Simulation summary

Calculations on blue gold (AuIn2) with PET-OMat-S (machine-learned potential) yield a volume of 24.5 Å³ per atom. Measurements on it find a volume of 22.91 Å³/atom (diffraction).
With LDA, we obtain for a neutral Tl vacancy in Ti6AlTlN2 (Fm-3m, no. 225) (40-atom cell, μi = μi(pure element)) (remark: doubtful: it includes the strain energy of another functional's geometry) a formation energy of 2.78 eV.
With PBE+D3(BJ), we obtain for W4S3Se5 (P3m1, no. 156) a lattice constant a of 3.229 Å and a lattice constant c of 25.07 Å.
With LDA, we obtain for the NaAlSi (100) surface (P4/nmm, no. 129) (8.1 Å slab) an electron affinity of 3.47 eV.
With MACE-MPA-0 (machine-learned potential), we obtain for the CdZnO2 (11-20) surface (P3m1, no. 156) (6.9 Å slab) a surface energy of 0.61 J/m².
Calculations on the YScInN3 (010) surface (Imm2, no. 44) (4.7 Å slab) with PBE yield an ionization energy of 3.85 eV.
With MACE-MPA-0+D3(BJ) (machine-learned potential), we obtain for Al2SSe (P-6m2, no. 187) a shear modulus (Hill average) of 22.54 GPa, a Young's modulus (Hill average) of 56.27 GPa, an elastic constant C11 of 100.6 GPa, an elastic constant C12 of 33.56 GPa, an elastic constant C13 of 17.18 GPa and an elastic constant C33 of 39.78 GPa.
Calculations on a neutral Ta vacancy in TaW2Mo2N5 (P-6m2, no. 187) (40-atom cell, μi = μi(pure element)) with r2SCAN yield a formation energy of 1.45 eV.
Calculations on the thortveitite-type Cd2V2O7 (110) surface (16.6 Å slab) with PBE yield a mean distance to the nearest neighbour of 1.814 Å, a distance between the film's outermost nuclei of 15.58 Å and a shortest distance between two atoms of 1.699 Å.
Calculations on CdZnGeO4 (Pmma, no. 51) with MACE-MPA-0+D3(BJ) (machine-learned potential) yield a shear modulus (Hill average) of 54.82 GPa, a Young's modulus (Hill average) of 146.3 GPa, a Poisson's ratio (Hill average) of 0.335, a longitudinal speed of sound in a polycrystal of 5.955 km/s, a transverse speed of sound in a polycrystal of 2.968 km/s and an elastic Debye temperature of 433.2 K.
With PBE, we obtain for Sn on the Bi site in Ga2SbBi (I-42d, no. 122) (substitution level 1/8) a lattice constant a of 6.309 Å, a lattice constant c of 12.65 Å, a mean distance from the doped site to its 4 nearest neighbours of 2.671 Å and a change in volume per atom of -0.722 %.
With HSE06@PBE, we obtain for a 2D sheet of monoclinic InSe (number of layers: 3) an electron affinity of 3.89 eV. When InSe (layered, R3m) is measured, the electron affinity is 4.45 eV (few layers).
Calculations on a neutral O vacancy in CsIO3 (R3m) (35-atom cell, from the pure elements) with PBEsol yield a formation energy of 1.85 eV.
With PBE, we obtain for a neutral S antisite on the Te site (site 2 of 4) in Mg2Hg3STe4 (Cm, no. 8) (30-atom cell, μi = μi(pure element)) a formation energy of -0.10 eV.
Calculations on Na2PtAs2 (Cmcm, no. 63) with PBEsol yield a calculated band gap of 0.00 eV.
Calculations on a 2D sheet of MnBi2Te4 (R-3m, no. 166) (number of layers: 2) with PBE+U yield a largest spin moment on one atom of 4.496 μB.
Calculations on Sb substituting for Pt in K2PtCl4 (P4/mmm) (25% Sb) with PBE (remark: doubtful) yield a net spin moment of the cell of 0.999 μB and a largest spin moment on one atom of 0.576 μB.
Calculations on a neutral N vacancy (site 3 of 8) in GeSi5N8 (Pm) (28-atom cell, from the pure elements) with r2SCAN yield a formation energy of 3.80 eV.
Calculations on Ni (Fm-3m) with PBE yield a magnetic moment of 0.67 μB per atom. In experiments on it, the saturation moment per atom is 0.61 μB (fcc, 0 K).
With PBE, we obtain for LaPd2Sb2 (P4/nmm) a density of states within about 0.4 eV of the Fermi level of 0.382 states/eV per atom.
Calculations on the Al2O3 (11-20) surface (R3m, no. 160) (10.6 Å slab) with rigid-ion Morse (force field) yield a surface energy of 2.47 J/m². In the lab, Al2O3 (phase not stated) shows a mean surface energy of 0.905 J/m² (face).
Calculations on a 2D sheet of In2TeSe (Cm, no. 8) (number of layers: 2) with r²SCAN+D3(BJ) (remark: doubtful) yield an ionization energy of 5.44 eV.
With r2SCAN, we obtain for a neutral Sb antisite on the In site (next to 1 As and 3 Sb) in In2AsSb (P3m1, no. 156) (calculated in a cell of 36 atoms) (remark: doubtful) a net spin moment of the cell of 0.485 μB and a largest spin moment on one atom of 0.073 μB.
With r2SCAN, we obtain for BaCaZr2O6 (I-42m, no. 121) an energy of mixing from BaZrO3 and CaZrO3 in the I4/mcm structure of 14.82 meV/atom.
Calculations on a 2D sheet of PbI2 (Cmce, no. 64) (number of layers: 2) with HSE06@PBE yield an electron affinity of 3.59 eV.
Calculations on a 2D sheet of PbSnSe3 (P3m1, no. 156) (number of layers: 3) with rev-vdW-DF2 (remark: doubtful) yield a work function of 5.89 eV.
Calculations on the (110) surface of BN (F-43m) (7.6 Å film) with LAK yield an electron affinity of 3.54 eV. When BN (cubic, F-43m) is measured, the electron affinity is -0.3 eV.
With RPBE, we obtain for Si on the As site (next to 1 Al and 3 Ga) in Ga3AlAs4 (Amm2, no. 38) (x_Si = 25%) a calculated widest gap near the Fermi level of 0.250 eV and a calculated gap between filled and empty levels of 0.000 eV. In the lab, Ga0.75Al0.25As (alloy, F-43m) shows a band gap of 1.81 eV (film, 300 K, direct, reflectivity).
Calculations on the (110) surface of CrSi2 (I4/mmm) (6.5 Å film) with PW91 (remark: doubtful) yield a work function of 4.19 eV. Measurements on CrSi2 (P6222) find a work function of 3.7 eV.
Calculations on the (110) surface of MgAgSb (F-43m) (4.6 Å film) with PBEsol yield a surface energy of 0.70 J/m².
With PET-OMat-S (machine-learned potential), we obtain for Fe3Co2Ni3 (Pm, no. 6) a volume of 10.6 Å³ per atom.
Calculations on Pt2Mo-type VNi2 (Immm) with PBEsol yield a formation energy of -0.27 eV per atom.